Computed values

| formula | measured | theory | Debye temperature Θ<sub>D</sub> from the average sound velocity [K] |
|---|---|---|---|
| β-PdBi<sub>2</sub> | Debye temperature = 138 K (tetragonal beta phase, single crystal, calorimetric, relaxation calorimetry) | PBE+D3(BJ) | 158.6 |